{"compound": "anatase titanium(IV) oxide", "space_group": "I4_1/amd", "method": "r2SCAN+D3(BJ)", "remark": "without LO-TO splitting", "highest-frequency Γ mode without LO–TO splitting [cm⁻¹]": 644, "experiment": "highest zone-centre phonon = 639 cm⁻¹ (anatase, powder, Raman)"}
{"compound": "YAgSe2", "space_group": "C2", "method": "PBEsol", "low-frequency dielectric constant": 18.0}
{"compound": "Na2MgHgF6", "space_group": "R3", "method": "HSE06", "computed Eg [eV]": 5.02}
{"compound": "Ca3Ga2P4", "space_group": "C2/c", "method": "r2SCAN0", "computed Eg [eV]": 2.56}
{"compound": "AgCu", "space_group": "P-3m1", "method": "PBEsol", "c33 [GPa]": 214.5, "c44 [GPa]": 33.80, "free-carrier plasma energy averaged over all directions [eV]": 8.585, "in-plane Drude plasma frequency [eV]": 8.555, "Drude ħω_p (c-axis component) [eV]": 8.646, "ρ × λ (directional average) [10⁻¹⁶ Ω m²]": 7.855}
{"compound": "CrNi3S4", "space_group": "P-43m", "method": "MACE-MPA-0 (machine-learned potential)", "remark": "without LO-TO splitting", "highest-frequency Γ mode without LO–TO splitting [cm⁻¹]": 395}
{"compound": "CaCl4", "space_group": "P-1", "method": "r2SCAN", "remark": "without LO-TO splitting", "highest-frequency Γ mode without LO–TO splitting [cm⁻¹]": 385}
{"compound": "Al4Cu3Ti", "space_group": "P4/mmm", "method": "PBEsol", "computed Eg [eV]": 0.00}
{"compound": "PtS6SnTi", "space_group": "P3m1", "system": "+5.4% shear strain between [1-100] and [11-20]", "method": "rVV10", "remark": "doubtful: the cells may differ in a second way, such as a distortion that only some of them made, so their differences needn't come from the stated change; without LO-TO splitting", "highest-frequency Γ mode without LO–TO splitting [cm⁻¹]": 351}
{"compound": "NbRu", "space_group": "Pmmn", "method": "HSEsol", "computed Eg [eV]": 0.00}
{"compound": "Zr2RuRh", "space_group": "Fm-3m", "method": "PBEsol", "remark": "without LO-TO splitting", "highest-frequency Γ mode without LO–TO splitting [cm⁻¹]": 207}
{"compound": "ordered Sn0.25Si0.25Ge0.5", "space_group": "Fmm2", "method": "PBEsol+SOC", "N(E) within ~0.2 eV of EF [states/eV per atom]": 0.058}
{"compound": "Br6InRbZn", "space_group": "P312", "method": "r2SCAN", "effective mass of electrons [m₀]": 0.61}
{"compound": "ordered Mg0.75Zn0.25O", "space_group": "Pm-3m", "system": "-1.5% uniaxial strain along [111]", "method": "HSE06", "computed Eg [eV]": 4.24}
{"compound": "Ti3Ru4Ir", "space_group": "R-3m", "method": "SCAN", "heat of formation [eV atom⁻¹]": -0.56}
{"compound": "CaY2Cu2Au", "space_group": "I4mm", "method": "r2SCAN", "volume per atom [Å^3/atom]": 22.0}
{"compound": "CuGa2S4", "space_group": "I-4", "method": "PBEsol", "computed Eg [eV]": 0.00}
{"compound": "AlB2-type TaB2", "space_group": "P6/mmm", "system": "-3% uniaxial strain along [11-20]", "method": "PET-MAD-S 1.6 (machine-learned potential)", "remark": "without LO-TO splitting", "highest-frequency Γ mode without LO–TO splitting [cm⁻¹]": 907}
{"compound": "SnGe3S8", "space_group": "C2/m", "method": "BEEF-vdW", "heat of formation [eV atom⁻¹]": -0.27}
{"compound": "CdPtW", "space_group": "P4/nmm", "system": "-3% biaxial strain in the (001) plane", "method": "r2SCAN", "N(E) within ~0.2 eV of EF [states/eV per atom]": 0.383, "E_strained − E_unstrained [meV/atom]": 39.38, "average in-plane normal stress (+ tensile, − compressive) [GPa]": -12.93}
{"compound": "BeCN2", "space_group": "I-4m2", "system": "+1.5% biaxial strain in the (001) plane", "method": "optB86b-vdW", "E_strained − E_unstrained [meV/atom]": 2.229, "average in-plane normal stress (+ tensile, − compressive) [GPa]": 2.670}
{"compound": "SiGeO4", "space_group": "Pnc2", "method": "HSE06", "computed lowest direct bandgap [eV]": 5.570}
{"compound": "Pd3S2", "space_group": "R32", "method": "LDA", "computed Eg [eV]": 0.00}
{"compound": "FeB-type hafnium monosilicide", "system": "+0.5% biaxial strain in the (100) plane", "method": "r2SCAN", "unit cell dimension a [Å]": 6.837, "cell parameter along the b axis [Å]": 3.793, "lattice constant c [Å]": 5.252, "density [g/cm3]": 10.07, "⟨dNN⟩ [Å]": 2.584, "min. Si–1NN distance [Å]": 2.464, "experiment": "HfSi (Pnma): a = 6.889, b = 3.772, c = 5.223 Å (diffraction, on the paper's own axes); unstrained HfSi (Pnma): density = 10.28 g/cm³ (X-ray)"}